DFT results

When C10H10Cl2HgN6O2 (P-1) is measured, a = 3.845, b = 6.417, c = 14.854 Å (single crystal, 298 K, single-crystal X-ray diffraction, on the paper's own axes). Calculations on C$_{10}$H$_{10}$Cl$_2$HgN$_6$O$_2$ (P-1) with HSE06+D3 yield a unit-cell edge length a of 3.857 Å, a b-axis lattice constant of 6.323 Å, a unit cell dimension c of 14.76 Å, a theoretical density of 2.451 g/cm³ and an average nearest-neighbor distance of 1.265 Å.
Experimentally, MnCoGe (P63/mmc) has a = 4.067, c = 5.284 Å (neutron diffraction). With DFT (PBEsol), we obtain for MnCoGe (P63/mmc) a unit-cell edge length a of 4.021 Å, a unit cell dimension c of 5.021 Å, a theoretical density of 8.812 g/cm³, an average nearest-neighbor distance of 2.384 Å, a minimum first-shell distance around Co of 2.321 Å and a longest Co–neighbour distance in the first coordination sphere of 2.639 Å.
With HSE06+D3, we obtain for Hf4O4TeS3 (I4mm) (I4mm order with 43% unlike pairs) a unit-cell edge length a of 4.867 Å, a unit cell dimension c of 16.83 Å, a theoretical density of 8.347 g/cm³ and an average nearest-neighbor distance of 2.344 Å.
As measured, unstrained PuRh3 (AuCu3 type, Pm-3m) has a = 4.008 Å. Calculations on PuRh$_3$ (Pm-3m) (+1.2% biaxial strain in the (111) plane) with DFT (r2SCAN) yield a unit-cell edge length a of 3.986 Å, a theoretical density of 14.50 g/cm³, an average nearest-neighbor distance of 2.796 Å, a minimum first-shell distance around Pu of 2.796 Å, a longest Pu–neighbour distance in the first coordination sphere of 2.841 Å and an ε$_⊥$ (normal to the (111) plane) of -1.192 %.
When N2O (solid, Pa-3) at ambient pressure is measured, the density is 1.605 g/cm³ (78 K). With HSE06+D3, we obtain for N$_2$O (nitrous oxide) (Pnma) (at 4 GPa) a unit-cell edge length a of 5.602 Å, a b-axis lattice constant of 5.180 Å, a unit cell dimension c of 5.108 Å, a theoretical density of 1.972 g/cm³, an average nearest-neighbor distance of 1.143 Å and a minimum first-shell distance around O of 1.185 Å.
Calculations on Tl$_2$CuCl$_2$Br$_2$ (I4/mmm) (-1% biaxial strain in the (110) plane) with DFT (r2SCAN) yield a unit-cell edge length a of 4.849 Å, a unit cell dimension c of 16.10 Å, a theoretical density of 6.169 g/cm³, an average nearest-neighbor distance of 2.701 Å, a minimum first-shell distance around Cu of 2.424 Å and a longest Cu–neighbour distance in the first coordination sphere of 2.566 Å.
With DFT (PBEsol), we obtain for NbAu6Zn (P4/mmm) (remark: doubtful) a unit-cell edge length a of 6.884 Å and a unit cell dimension c of 2.845 Å.
Calculations on BeMnS2 (I-42d) (at 4.5 GPa) with DFT (r2SCAN) yield a unit-cell edge length a of 5.215 Å, a unit cell dimension c of 9.791 Å, a theoretical density of 3.195 g/cm³, an average nearest-neighbor distance of 2.154 Å, a minimum first-shell distance around S of 2.086 Å and a longest S–neighbour distance in the first coordination sphere of 2.355 Å.
With DFT (r2SCAN), we obtain for Hg6S4SeTe (P3m1) (-2% uniaxial strain along [11-20]) a unit-cell edge length a of 4.313 Å, a unit cell dimension c of 21.25 Å, a theoretical density of 7.580 g/cm³, an average nearest-neighbor distance of 2.595 Å, a minimum first-shell distance around Se of 2.658 Å and a longest Se–neighbour distance in the first coordination sphere of 2.685 Å.
Calculations on V$_7$Cr$_6$ (R-3m) (+4.5% biaxial strain in the (0001) plane) with DFT (r2SCAN) yield a unit-cell edge length a of 4.903 Å, a unit cell dimension c of 24.67 Å, a theoretical density of 6.485 g/cm³, an average nearest-neighbor distance of 2.413 Å, a minimum first-shell distance around V of 2.240 Å and a longest V–neighbour distance in the first coordination sphere of 3.056 Å.
With DFT (r2SCAN), we obtain for PdSn$_3$P$_4$ (Fmm2) a unit-cell edge length a of 8.162 Å, a b-axis lattice constant of 8.166 Å, a unit cell dimension c of 11.56 Å, a theoretical density of 5.054 g/cm³ and an average nearest-neighbor distance of 2.420 Å.
With DFT (r2SCAN), we obtain for NbCu$_2$CoAl$_2$ (Pmma) a unit-cell edge length a of 4.217 Å, a b-axis lattice constant of 2.843 Å, a unit cell dimension c of 13.06 Å, a theoretical density of 7.061 g/cm³, an average nearest-neighbor distance of 2.488 Å and a minimum first-shell distance around Cu of 2.446 Å.